Calculated properties

At the WC level, TiC (P63/mmc) (+2% biaxial strain in the (10-10) plane) shows an electronic density of states near the Fermi level (within about 0.2 eV) of 0.118 states/eV per atom.
According to GW (G0W0 from PBE), Zr2Co2PSb (R3m) (at 3 GPa) has a computed direct gap E$_g$,dir of 1.378 eV.
At the PBE+U level, KMnZr$_2$F$_{11}$ (P$\bar{1}$) shows a cell volume per atom of 16.0 Å3/atom.
According to MACE-MPA-0 (machine-learned potential), rocksalt gallium nitride has a bulk modulus of 202 GPa. In the lab, GaN (Fm-3m) shows a bulk modulus of 208 GPa (NaCl type, bulk material, high-pressure phase, high-pressure X-ray diffraction).
At the PET-OMat-S (machine-learned potential) level, YbTe (Fm-3m) shows a cell volume per atom of 27.7 Å3/atom. As measured, it has a volume of 32.31 Å³/atom (diffraction).
According to PBE0, Sr$_2$TiPbO$_6$ (I4/m) has a computed direct gap E$_g$,dir of 3.655 eV.
At the DFT (PBE) level, GaAl2AsSb2 (Imm2) shows a cell volume per atom of 28.1 Å3/atom.
At the PET-OMat-S (machine-learned potential) level, ScYN$_2$ (P4/mmm) shows a cell volume per atom of 13.2 Å3/atom.
At the r2SCAN meta-GGA level, Mn2OTe (P3m1) (remark: doubtful: it includes the strain energy of another functional's geometry) shows a formation energy per atom of -0.84 eV atom⁻¹.
At the PBE+D3(BJ) level, CsRbPb$_2$I$_6$ (P4/mmm) (remark: doubtful: it includes the strain energy of another functional's geometry) shows a formation energy per atom of -1.23 eV atom⁻¹.
According to DFT (PBE), Ca$_4$CBr$_4$ (I4/mmm) (remark: doubtful: the gap is so narrow that the bands may be inverted) has a reciprocal of the direction-averaged inverse hole effective mass of 0.520 m_0.
At the PBE+U level, Eu$_2$Zn$_3$Sn (Pmc2$_1$) shows a cell volume per atom of 24.9 Å3/atom.